Calculated properties

tantalum pentoxide (#65)
functional: GLLB-SC
theoretical smallest direct gap: 5.030 eV
experimental value: Ta2O5 (Amm2): band gap = 4.0 eV (powder, diffuse reflectance)

In<sub>3</sub>GaTeSe<sub>3</sub> (#8), +2% axial strain in the [001] direction
functional: PBE+D3(BJ)
theoretical smallest direct gap: 0.175 eV

h-boron nitride (#194), (0001) in-plane biaxial strain of +1%
functional: LDA (VWN)
theoretical smallest direct gap: 3.321 eV
experimental value: BN (hexagonal (h-BN), P63/mmc): smallest direct gap = 6.45 eV (film, doped, 300 K, photocurrent excitation spectroscopy)

hafnium titanate (#109), (001) in-plane biaxial strain of +2.25%
functional: GGA-PBE
theoretical smallest direct gap: 2.491 eV

HfZrSn<sub>2</sub>Se<sub>8</sub>, ultrathin sheet
functional: r2SCAN+rVV10
theoretical smallest direct gap: 1.297 eV

Cd<sub>4</sub>SSe<sub>2</sub>Te (#25)
functional: GGA-PBE
theoretical smallest direct gap: 0.523 eV

Ga<sub>2</sub>SeS (#187), (0001) in-plane biaxial strain of -1.2%
functional: r2SCAN+rVV10
theoretical smallest direct gap: 1.954 eV

Na<sub>2</sub>HgI<sub>4</sub> (#82)
functional: GGA-PBE
theoretical smallest direct gap: 2.337 eV